DFT results

hexagonal Zr₁₂ScAl₅N₆ (P6̄2m) / PET-OMat-S (machine-learned potential) / ΔEf -1.09 eV/atom
Fe5Ir (Amm2) / PET-OMat-S (machine-learned potential) / ΔEf 0.05 eV/atom
MnNi8Cu2 (C2/m) / PET-OMat-S (machine-learned potential) / ΔEf -0.02 eV/atom
Hf4GaO8 (F-43m) / HSE06 hybrid DFT / ΔEf -2.87 eV/atom
rhombohedral OsBi₆O₁₂ (R3̄) / r2SCAN+D3(BJ) / ΔEf -1.29 eV/atom
monoclinic Sr₂CaNbO₆ (C2/m) / r2SCAN meta-GGA / ΔEf -2.99 eV/atom
triclinic V₂MoSe₆ (P1̄) / r2SCAN meta-GGA (remark: doubtful: it includes the strain energy of another functional's geometry) / ΔEf -0.70 eV/atom
monoclinic La₂Mo₂C₃ (C2/m) / DFT (PBEsol) / ΔEf -0.23 eV/atom
tetragonal ReNi₄ (I4/m) / SevenNet-0 (machine-learned potential) / ΔEf -0.06 eV/atom
Ti3Ir (Fm-3m) / SevenNet-0 (machine-learned potential) (remark: not the ground state) / ΔEf -0.53 eV/atom
rhombohedral Mg₂HfGeO₆ (R3), R3 ordered phase, 54% dissimilar pairs / MACE-MPA-0 (machine-learned potential) / ΔEf -2.74 eV/atom
Zn6Te5Se (C2/m) / r2SCAN meta-GGA / ΔEf -0.27 eV/atom
cubic Sb₂Ir₂O₇ (Fd3̄m) / DFT (PBEsol) / ΔEf -1.09 eV/atom
orthorhombic nickel titanium trioxide (NiTiO₃) (Pnma) / r2SCAN meta-GGA / ΔEf -2.38 eV/atom [observed: NiTiO3 (R-3): formation enthalpy -1202 kJ/mol (298 K, Kubaschewski's thermochemical tables)]
rhombohedral Ti₂CoRuSi₂ (R3m) / HSE06 hybrid DFT / ΔEf -0.31 eV/atom
tetragonal VCo₄Al₃ (P4/mmm) / HSE06 hybrid DFT / ΔEf -0.44 eV/atom